Computed values

[DFT-PBEsol] Ta₂SnPbS₄ (space group P-6m2): atomic volume = 21 Å3/atom
[DFT-PBEsol] ordered Cd₀.₅Zn₀.₅S (space group P-4m2): average electron effective mass = 0.15 m0
[GFN1-xTB (tight binding)] gallium nitride, (0001) plane strained biaxially by +1%: atomic volume = 13 Å3/atom; vs experiment: unstrained GaN (P63mc): volume = 11.52 Å³/atom (diffraction)
[DFT-PBEsol] galena (lead(II) sulfide): bulk elastic modulus = 60 GPa; vs experiment: bulk modulus = 52.9 GPa
[DFT-PBEsol] hcp hafnium (space group P6₃/mmc) (remark: doubtful): atomic volume = 22 Å3/atom; vs experiment: volume = 22.35 Å³/atom (diffraction)
[DFT-PBEsol] CeYLu₂O₆ (space group R32): atomic volume = 14 Å3/atom
[DFT-PBEsol] sodium hexafluoroantimonate (space group Fm-3m), [110] axis strained by +1.6%, remaining dimensions unchanged: ⟨ε_∞⟩ = 1.741, polarization-averaged long-wavelength refractive index = 1.320
[DFT-r2SCAN] alpha-NaFeO2-type lithium indium selenide (space group R-3m): atomic volume = 22 Å3/atom